Calculated properties

ordered Ta1.5Nb0.5VN3 (P-6) by LDA -> formation enthalpy -1.46 eV per atom
pyrochlore Lu2V2O7 (Fd-3m) by PBEsol+DMFT -> calculated bandgap 0.59 eV
BeCd3TeSe3 (R3m) by HSE06 -> mass per unit volume 5.473 g/cc, average nearest-neighbor distance 2.444 Å, cell parameter a 8.440 Å, c-axis length 10.49 Å, average Se nearest-neighbor distance 2.283 Å, average Te nearest-neighbor distance 2.475 Å
TaZrC2 (Pmmn), with the lattice vectors of TaNbC2 by r²SCAN -> average DOS within approximately ±0.2 eV of the Fermi level 0.246 states/eV per atom
BaCaSb (I4/mmm) by HISS+SOC -> V/N 38.1 Å^3/atom
TiIrCoIn (F-43m) by HSE06 -> net magnetic moment μ 0.25 μB/atom
GaBNAs (P-6m2) by rev-vdW-DF2 -> G_Hill 41.06 GPa, Young's modulus E in the Hill approximation 102.8 GPa, stiffness matrix element C11 370.7 GPa, stiffness matrix element C12 127.7 GPa, stiffness matrix element C13 2.51 GPa, stiffness matrix element C33 24.95 GPa
Ba2AuSi (R3m) by GGA-PBEsol (remark: without LO-TO splitting) -> top zone-centre optical mode 237 cm-1
Ba2ScSbO6 (Fm-3m) by HISS+SOC -> V/N 13.6 Å^3/atom
MgLaZn2In (I-4m2) by PET-OMat-S (machine-learned potential) -> formation enthalpy -0.36 eV per atom
YVO4 (I41/amd) by GGA-PBEsol -> V/N 13.1 Å^3/atom [observed: volume 13.28 Å³/atom (diffraction)]
Pt2Pd2Te6SeS (Cm) by optB88-vdW (remark: doubtful: it includes the strain energy of another functional's geometry) -> formation enthalpy -0.32 eV per atom
TaRuNiCu (Pmmm), (001) plane strained biaxially by -2.4% by HISS -> calculated bandgap 0.00 eV
ScInBiO2 (I4mm) by vdW-DF -> average DOS within approximately ±0.2 eV of the Fermi level 0.227 states/eV per atom
KTlO (R-3m) by r²SCAN+D3(BJ) -> V/N 22.6 Å^3/atom [observed: KTlO (C2/m): volume 23.41 Å³/atom (diffraction)]
β-WO3 (Pbcn), +1% strain applied along the [100] axis by r²SCAN -> softest optical mode frequency at q = 0 (negative if unstable) -39.82 cm-1
LaY2LuO6 (P3m1), -1.5% biaxial strain in the (0001) plane by LDA -> E_strain 5.611 meV per atom, average in-plane stress (tensile positive) -4.447 GPa
LiAlS2 (P-4m2) by GAM -> G_Hill 25.21 GPa, Young's modulus E in the Hill approximation 64.57 GPa, stiffness matrix element C11 117.3 GPa, stiffness matrix element C12 9.80 GPa, stiffness matrix element C13 31.31 GPa
NaHg2GaS4 (I-42m) by HSE06 -> calculated bandgap 1.73 eV
SrMgZrPt2 (I-4m2) by PET-OMat-S (machine-learned potential) -> stiffness matrix element C44 26.18 GPa, VRH Poisson's ratio 0.343, polycrystalline longitudinal elastic wave velocity vl 3.804 km s⁻¹, aggregate shear-wave velocity VS 1.859 km s⁻¹, elastic Debye temperature θD 218.7 K
zinc-blende ZnTe, (111) plane strained biaxially by +2.25% by mTASK -> calculated bandgap 2.35 eV [observed: unstrained ZnTe (cubic, F-43m): band gap 2.26 eV (300 K)]
SrPtWO6 (P312) by HISS -> calculated bandgap 4.22 eV
Zn3STe2 (P63mc) by PET-OMAD-S (machine-learned potential) -> G_Hill 25.79 GPa, Young's modulus E in the Hill approximation 66.91 GPa, stiffness matrix element C11 91.09 GPa, stiffness matrix element C12 39.84 GPa, stiffness matrix element C13 30.86 GPa, stiffness matrix element C33 110.0 GPa
SrCaRh2Ge2 (P4mm) by GGA-PBEsol -> softest optical mode frequency at q = 0 (negative if unstable) 111.5 cm-1, phonon-limited basal-plane resistivity at 300 K 39.16 μΩ cm, phonon contribution to the c-axis resistivity at 300 K 31.49 μΩ cm, EPC constant λ 0.435, average distance an electron travels between collisions at 300 K 5.200 nm
BeZnGe2As4 (I-4), +6.75% shear deformation between [100] and [001] by PET-MAD-S 1.6+D3(BJ) (machine-learned potential) (remark: without LO-TO splitting) -> top zone-centre optical mode 535 cm-1
Hf3VN (Pm-3m), on the lattice of Hf3TiN by HSE06 -> calculated bandgap 0.00 eV
InPO4 (Cmmm), +5.4% shear deformation between [010] and [100] by LDA -> calculated bandgap 1.34 eV [observed: unstrained InPO4 (orthorhombic, Cmcm): band gap 4.5 eV]
RuCuP (F-43m) by SCAN -> average DOS within approximately ±0.2 eV of the Fermi level 0.459 states/eV per atom, mean Fermi speed 6.519 10⁵ m/s
CuAlSnSe4 (I-4), (001) plane strained biaxially by -1% by LDA -> calculated bandgap 0.39 eV [observed: unstrained CuAlSnSe4 (tetragonal): band gap 1.9 eV]
TiWPtAl3 (Amm2) by GGA-PBEsol -> V/N 14.9 Å^3/atom
rock-salt InSe, (001) plane strained biaxially by +1.5% by optB88-vdW (remark: doubtful: the k-mesh, or the interpolation on it, may be too coarse) -> V/N 26.8 Å^3/atom
Ir4NiSi2 (R-3m), (0001) plane strained biaxially by +4.5% by GGA-PBEsol -> V/N 14.2 Å^3/atom